Nb₆AlGa in P-4m2, tetragonal | PBEsol | heat of formation -0.20 eV/atom
Hg₆TeSe₅ in P1, triclinic | r²SCAN | calculated smallest direct gap 1.179 eV
NpB₂C in R-3m, rhombohedral | LDA | heat of formation -0.16 eV/atom
AuPbBi in P3m1 | SCAN (remark: doubtful: it includes the strain energy of another functional's geometry) | heat of formation -0.08 eV/atom
SiAs₂O₇ in P6₃/m, hexagonal | mTASK | CBM effective mass 0.65 m_0
Fe₄ZnGa₃ in R-3m, rhombohedral | PBEsol+DMFT | maximum long-time d-shell magnetic moment in the paramagnetic phase 1.412 μ_B | largest equal-time local magnetic moment of any d shell 2.123 μ_B | quasiparticle mass renormalisation 2.805
ZrNiGe₂ in P4/nmm, tetragonal | PBEsol+DMFT | calculated energy band gap 0.00 eV
LaCuO₂ in P6₃/mmc, hexagonal | PBEsol | heat of formation -2.36 eV/atom
Cr₄AlN₃ in P6₃/mmc, hexagonal | PBEsol | heat of formation -0.47 eV/atom
MoPt₂Se₅Te in P3m1, trigonal | rVV10 | heat of formation -0.27 eV/atom
CdIn₇ in Fm-3m, cubic | PBEsol | calculated energy band gap 0.00 eV
Rb₄KNaAs₂ in P-6m2, hexagonal | PET-OMAD-S (machine-learned potential) | bulk modulus B_0 14 GPa
Cu2ZnSiS4 in Pmn21, +1.5% uniaxial strain along [010] | PBEsol | directional harmonic mean hole mass ⟨1/m_h*⟩⁻¹ 0.664 m_0 | ΔE vs. the undeformed cell 1.147 meV atom⁻¹ | uniaxial stress (tension positive) 1.459 GPa
Pb₂Cd₃SnTe₆ in P3m1, trigonal | PET-OMAD-S (machine-learned potential) | volume per atom 29.6 Å3/atom
Ba2NiPtO6 in P3m1 | PBEsol | volume per atom 14.1 Å3/atom
La₂VNiO₆ in R-3, rhombohedral | HSE06 (remark: not the ground state) | total magnetic moment per atom 0.30 μB per atom
YbMn₂Ge₂ in I4/mmm, tetragonal, biaxial ε_∥ = +0.8%, (001) plane | PET-OMat-S (machine-learned potential) (remark: not the ground state) | volume per atom 16.5 Å3/atom; vs observed: unstrained YbMn2Ge2 (I4/mmm): volume = 17.89 Å³/atom (diffraction)
CuCrO₂ in P6₃/mmc, hexagonal | PBEsol+SOC | total magnetic moment per atom 0.75 μB per atom
SrPdIn3Ga in Cm, -1% uniaxial strain along [010] | optB88-vdW | DOS within ~0.4 eV of E_F 0.403 states/eV per atom
Cs3H2F in I4/mmm | evGW0@r2SCAN (remark: doubtful: differences from other cells or methods may come from unequal k-meshes, smearings or other settings) | calculated energy band gap 5.23 eV
V₂W₃O₁₂ in Pbcn, orthorhombic | PBEsol (remark: without LO-TO splitting) | ω_max(Γ) 963 cm⁻¹
BeCu₂ZrS₄ in I-42m, tetragonal | B3LYP | calculated energy band gap 2.59 eV
Zn₃Se₂Te in I-4m2, tetragonal, uniaxial strain ∥ [100]: +3% | PBEsol | directional harmonic mean hole mass ⟨1/m_h*⟩⁻¹ 0.198 m_0 | median energy of optical transitions 4.812 eV | ΔE vs. the undeformed cell 4.578 meV atom⁻¹ | uniaxial stress (tension positive) 2.076 GPa
Mg₂Au₂Ga in Immm, orthorhombic | PET-OMat-S (machine-learned potential) | Hill shear modulus 25.50 GPa | E_Hill 68.94 GPa | Hill-averaged Poisson ratio 0.352 | polycrystalline longitudinal sound velocity 3.571 km s⁻¹ | transverse wave speed c_T in a polycrystalline solid 1.707 km s⁻¹ | Debye temperature (elastic) 212.5 K
Ag5Zn3 in Cmmm | MACE-MPA-0 (machine-learned potential) (remark: without LO-TO splitting) | ω_max(Γ) 158 cm⁻¹
Cd₃Hg₂S₅ in Imm2, orthorhombic | PET-OMAD-S (machine-learned potential) | Hill shear modulus 15.76 GPa | E_Hill 43.45 GPa | Hill-averaged Poisson ratio 0.379 | polycrystalline longitudinal sound velocity 3.675 km s⁻¹ | transverse wave speed c_T in a polycrystalline solid 1.623 km s⁻¹ | Debye temperature (elastic) 186.7 K
VW₃ in Immm, orthorhombic, -2.4% equibiaxial strain in (010), other strain components zero | AM05 | DOS within ~0.2 eV of E_F 0.390 states/eV per atom | avg. Fermi velocity v_F 7.381 10⁵ m/s
NpSi in P2₁/m, monoclinic, biaxial ε_∥ = +3%, (100) plane | PBEsol (remark: doubtful: this method may have relaxed the cell to another structure than the given one) | unit cell dimension a 4.726 Å | lattice parameter b 3.688 Å | c lattice constant 8.856 Å | density 11.41 g/cm3 | mean NN distance 2.661 Å | shortest Np–X distance (X in the first shell) 2.869 Å
Nb₄Ga₃ in P6/mmm, hexagonal | r²SCAN | calculated energy band gap 0.00 eV
CoNiV₂Sb₄ in P-31m, trigonal | r²SCAN | heat of formation -0.03 eV/atom
Mn₃Al₂Si in Cmmm, orthorhombic | PBEsol | total magnetic moment per atom 1.01 μB per atom
CuAgCdSiSe2Te2 in Aem2 | WC (remark: doubtful: it includes the strain energy of another functional's geometry) | energy relative to the C2 ordering 5.261 meV atom⁻¹